Calculated properties

r2SCAN run on KHg₂AlTe₄ (I222) finished: r2SCAN phonon thermal conductivity in the a direction at 300 K from Boltzmann transport theory = 0.23 W/(m·K), κ_lat,b (300 K, BTE, r2SCAN) = 0.64 W/(m·K), c-axis phonon thermal conductivity κph at T = 300 K (Boltzmann transport equation, r²SCAN meta-GGA) = 0.19 W/(m·K), Λ at κ_cum/κL = 0.5 (r2SCAN phonon BTE, 300 K) = 8.8 nm, r2SCAN-BTE orientationally averaged lattice thermal conductivity at 300 K in the isotopically pure limit = 0.35 W/(m·K), r2SCAN BTE 4ph share of heat-carrying phonon scattering at T = 300 K = 27.0 %
AMSET without the carriers' screening of phonons (r²SCAN's bands fitted to HSE06's, with spin-orbit coupling) run on beta-ZrI₂, temperature: 900, bands: hse06, carriers: holes, doping: 19 finished: hole mobility at 900 K (AMSET) = 10 cm² V⁻¹ s⁻¹, hole mobility μh at 900 K along the second-highest-mobility axis (AMSET) = 8 cm² V⁻¹ s⁻¹, relative contribution of polar optical phonons to hole scattering in the pure crystal at 900 K = 64 %, Fröhlich scattering rate for holes in the pristine material at 900 K = 73.4 per ps, μp from AMSET at 900 K and 10¹⁹ holes/cm³ = 7 cm² V⁻¹ s⁻¹, AMSET-predicted p-type electrical conductivity at a carrier density of 10¹⁹ cm⁻³ and T = 900 K = 20 S/cm
r²SCAN+rVV10 run on Cs₃InSb₂ (C2/m) finished: heat of formation = -0.6 eV atom⁻¹
r2SCAN run on patronite VS₄ (C2/c) finished: max. atomic moment = 0.97 μB, μ0M = 0.00 T, energy gain of the FM state over the most stable alternative spin configuration = -123 meV per magnetic atom
r2SCAN run on Fe3Co3Ni2 (P4mm) finished: B0 = 201 GPa
HSE06 run on PrSiS₃ (P2₁/c) (remark: 4f levels left out) finished: calculated band gap = 3.0 eV
r²SCAN+rVV10 run on NaBiSe2 (C2/c), (221) surface finished: γ_surf = 0.4 J/m2
HSE06 run on K5Cu3O4 (P-1), temperature: 300 finished: κph at 300 K along the most thermally conductive direction, from the BTE at the HSE06 level = 0.99 W/(m·K), average isotopically pure lattice thermal conductivity at 300 K (BTE, HSE06) = 0.76 W/(m·K), 4ph share of the total scattering rate of heat-carrying phonons at 300 K (HSE06 phonon BTE) = 18.6 %, κ-weighted median phonon MFP (HSE06, BTE, 300 K) = 5.8 nm, κL along a at 300 K (HSE06, BTE) = 0.95 W/(m·K), BTE-calculated LTC along the b axis at 300 K using HSE06 = 0.74 W/(m·K)
r2SCAN run on TiAl₂B₆ (P6/mmm) finished: density ρ = 3.63 g/cm³, signed distance to the hull of all other phases (positive above) = 52 meV atom⁻¹, cohesive energy = 5.81 eV atom⁻¹, density of states at the Fermi energy = 0.26 per eV per atom
HSE06 run on La₃Au₃Sb₄ (I4̄3d) finished: calculated lowest direct bandgap = 1.05 eV; vs expt.: smallest direct gap 0.7 eV (polycrystal, optical reflectivity)
r²SCAN+U run on CrNbO4 (P-421m), (110) surface finished: E_vac − E_VBM = 6.8 eV
PBEsol run on ScNbB2 (Amm2) finished: modulus of elasticity in shear = 156 GPa, Young's modulus (Y) = 366 GPa
r²SCAN, for the best-conducting or the mean polarisation run on Ga₂AlO₄ (Imma) finished: lowest plasmon energy for the electric field along the most conductive direction or averaged over directions = 1.64 eV
r2SCAN run on Nd2Zr3O9 (P-1) (remark: 4f moments left out) finished: net magnetization = 0.0 Bohr magnetons per atom
r2SCAN run on NaSbO₂ (Cc) finished: high-frequency dielectric constant ε∞ (r2SCAN) = 4.33
r²SCAN+rVV10 run on LiVS₂ (C2/m) finished: max. atomic moment = 1.66 μB, μ0M = 0.00 T, energy gain of the FM state over the most stable alternative spin configuration = -8 meV per magnetic atom
r2SCAN run on ordered PtSe₀.₂₅S₀.₇₅ (I4̄2m) finished: cell volume per atom = 19 Å³ per atom
r2SCAN run on Rh₂In₃ (P3̄m1), nonmagnetic calculation finished: heat of formation = -0.5 eV atom⁻¹
HSE06 run on Ga₄HfSn₂GeO₁₄ (P1) finished: heat of formation = -2.0 eV atom⁻¹
r²SCAN+rVV10 run on CuCdGe₃As₅ (Cc) finished: calculated band gap = 0.0 eV
Slack's formula on r²SCAN+U's elastic constants run on CuPd₃O₄ (Pmna) finished: phonon thermal conductivity at T = 300 K (Slack model) = 1.0 W/(m·K)
r²SCANh run on ZnMoN2 (P63mc) finished: cell volume per atom = 10 Å³ per atom
G0W0@r²SCAN, before the exciton run on SrHg3Ti4O12 (R3) finished: calculated Eg (G0W0, no excitonic correction) = 2.81 eV
r2SCAN run on Bi3SbS6 (C2/m) finished: cell volume per atom = 29 Å³ per atom
r²SCAN+D4 run on TiNb (Pnma) (remark: the magnetic order is undecided) finished: max. atomic moment = 0.31 μB, μ0M = 0.00 T, magnitude of the spin polarisation P at the Fermi energy = 0.00 %, energy gain of the FM state over the most stable alternative spin configuration = -1 meV per magnetic atom
r2SCAN run on La₆Al₁₄Sn₂₀Sb₁₉ (P3̄m1) finished: heat of formation = -0.4 eV atom⁻¹
r2SCAN run on GdMgRuB₆ (P2/m) finished: heat of formation = -0.4 eV atom⁻¹
r²SCAN+rVV10 run on NbRhGe (F4̄3m), temperature: 300, grain: 20 finished: κL along the highest-κ direction at 300 K (r2SCAN, BTE) = 36.36 W/(m·K), r2SCAN-BTE orientationally averaged lattice thermal conductivity at 300 K in the isotopically pure limit = 39.53 W/(m·K), r2SCAN BTE 4ph share of heat-carrying phonon scattering at T = 300 K = 4.6 %, Λ at κ_cum/κL = 0.5 (r2SCAN phonon BTE, 300 K) = 70.8 nm, r2SCAN phonon thermal conductivity in the a direction at 300 K from Boltzmann transport theory = 36.36 W/(m·K), κ_lat,b (300 K, BTE, r2SCAN) = 36.36 W/(m·K)
HISS run on GaWN₃ (Cc) finished: calculated bandgap energy Eg from HISS = 3.53 eV, offset of the lowest direct gap above the band gap calculated with HISS = 0.02 eV
r2SCAN run on YMg₃N₃ (P6₃/mmc) finished: modulus of elasticity in shear = 95 GPa, Young's modulus (Y) = 230 GPa
HSE06 run on RbCuHfTe₃ (Cmcm) finished: calculated band gap = 0.3 eV
r²SCAN+rVV10 run on LiAlSiTe₄(010) (Pm) (remark: perhaps lowered by a distortion) finished: γ_surf = 0.4 J/m2